wurtzite-stannite Cu₂MgSiS₄ was studied in r2SCAN+rVV10, where its crystal density equals 3.46 g/cc, its energy relative to the most stable decomposition products equals 9 meV per atom and its cohesive energy per atom equals 4.25 eV/atom. Experiment gives it a density of 3.392 g/cm³ (orthorhombic, from X-ray cell).
CrO(OH) in Pmn21 was studied in r2SCAN+U, where its magnetic moment per atom equals 0.00 μ_B/atom.
the ZnInGeAs₃ (112) surface in I4̄2d, No. 122 was studied in r²SCAN (remark: may be polar), where its surface energy equals 0.75 J/m².
ZnTa2O6 in P42/mnm was studied in r²SCAN, where its lattice thermal conductivity along the a axis at 300 K from the Boltzmann transport equation with r2SCAN equals 4.67 W m⁻¹ K⁻¹, its κ_lat,b (300 K, BTE, r2SCAN) equals 4.67 W m⁻¹ K⁻¹, its lattice thermal conductivity along the c axis at 300 K (BTE, r2SCAN) equals 4.07 W m⁻¹ K⁻¹, its phonon MFP at 50% of cumulative κ_L at 300 K from the Boltzmann transport equation with r2SCAN equals 12.0 nm, its r2SCAN-BTE orientationally averaged lattice thermal conductivity at 300 K in the isotopically pure limit equals 4.49 W m⁻¹ K⁻¹ and its 4ph scattering rate Γ_4ph normalised by the total rate for heat-carrying modes at 300 K (BTE with r2SCAN force constants) equals 13.5 %.
The (101) surface of Pb2Sb2O7 in Ima2 was studied in r²SCAN (remark: may be polar), where its surface energy equals 1.09 J/m².
tungsten aluminum boride (WAlB) in Cmcm, No. 63 was studied in Eliashberg theory (on r2SCAN's linear response, with PBEsol's spin-orbit correction), where its Sommerfeld coefficient γ (r2SCAN, SOC-corrected where applicable) equals 1.58 mJ/(mol K²), its superconducting transition temperature from anisotropic Eliashberg theory in r2SCAN, including any correction for spin-orbit coupling equals 0.0 K, its electron-phonon interaction constant λ equals 0.24, its superconducting critical temperature T_c from the isotropic Eliashberg equations equals 0.0 K, its λ_ep⟨(ħω)²⟩ in r²SCAN, including any correction for spin–orbit coupling equals 336 meV² and its Allen-Dynes logarithmic average frequency ω_ln (r2SCAN, any SOC correction included) equals 24.3 meV.
Within r²SCAN, the TaMo₃Ga₂C₂ (011̄1) surface in P3m1, No. 156 is found to have a surface energy of 2.02 J/m².
TlLaSe₂ in R3̄m, No. 166 was studied in r²SCAN, where its volume per atom equals 32.4 Å^3/atom.
LiLaNi in Cmcm, No. 63 was studied in r²SCAN, where its formation energy from the elements equals -0.16 eV/atom.
Within r²SCAN, α-AgGaO2 in R-3m is found to have a volume per atom of 12.0 Å^3/atom. In experiments on AgGaO2 (Pna21), the volume is 13.59 Å³/atom (293 K, diffraction).
Within r2SCAN+rVV10, strontium tellurate (SrTeO₄) in Pbcn, No. 60 is found to have a magnetic moment per atom of 0.00 μ_B/atom.
Within r²SCAN, RbCd₄As₃ in R3̄m, No. 166 is found to have a K_0 of 39 GPa.
Within r2SCAN+rVV10, CaZnS2 in Pmn21 is found to have a crystal density of 3.38 g/cc.
Nb₃AlC₂ in P6₃/mmc, No. 194 was studied in r²SCAN, where its crystal density equals 6.79 g/cc, its energy relative to the most stable decomposition products equals -1 meV per atom, its cohesive energy per atom equals 6.98 eV/atom and its N(E_F) equals 0.24 per eV per atom.
Within Boltzmann equation in the hybrid HSE06, HfF4 in P42/m is found to have an off-diagonal share of the lattice thermal conductivity at 300 K in an HSE06 BTE calculation of 11.36 %, a κ_L,max/κ_L,min at 300 K (HSE06, BTE) of 1.65, a lowest principal lattice thermal conductivity (LTC) at 300 K from an HSE06 phonon BTE calculation of 4.50 W m⁻¹ K⁻¹, an average phonon linewidth-to-frequency ratio at 300 K from the Boltzmann transport equation with HSE06 of 2.54 % and an average lattice thermal conductivity at 300 K (HSE06) of 5.47 W m⁻¹ K⁻¹.
Within r²SCAN, ScTi₃N₄ in Pm3̄m, No. 221 is found to have a magnetic moment per atom of 0.00 μ_B/atom.